Compound	Space group	System	experiment	Functional	Remark	Mean atomic volume [Å^3/atom]
BaPdZnIn	R3m, #160	-	-	r2SCAN-L	-	27
MgPbF₆	R3̄, #148	-	volume = 13.88 Å³/atom (diffraction)	DFT-PBEsol	-	14
LiTi₂As₃	P4̄m2, #115	-	-	rSCAN	-	16
ordered PdIn₀.₅Al₀.₅	Fm3̄m, #225	-	-	DFT-PBEsol	-	16
WSiC₂	P6₃mc, #186	-	-	SevenNet-l3i5 (machine-learned potential)	-	12
CsAcOSe	R3m	-	-	AM05	-	30
thortveitite-type In₂Si₂O₇	-	-2% uniaxial strain along [001]	unstrained In2Si2O7 (C2/m): volume = 11.89 Å³/atom (300 K, diffraction)	hybrid DFT (HSE06)	-	12
Sr₂Au₂GeSi	P4mm, #99	-	-	DFT-PBEsol	-	24
Pd₂CuSn₄	R3̄m, #166	-1.6% biaxial strain in the (10-10) plane	-	MACE-MPA-0 (machine-learned potential)	-	21
Li2Zn	Cmcm	-	-	DFT (r2SCAN)	-	15
Ba₂AuSb	Fm3̄m, #225	+1.5% biaxial strain in the (001) plane	-	TM	-	35
CaPdAu	Imma, #74	-	-	DFT-PBEsol	-	19
double perovskite Ba2YSbO6	Fm-3m	-	-	WC	-	15
PtPbAsO6	P312	-	-	HSE03	-	12
MgZn₂O₃	Immm, #71	-	-	DFT (r2SCAN)	-	11
Ni₄LiCu	P2/m, #10	-	-	hybrid DFT (HSE06)	doubtful	12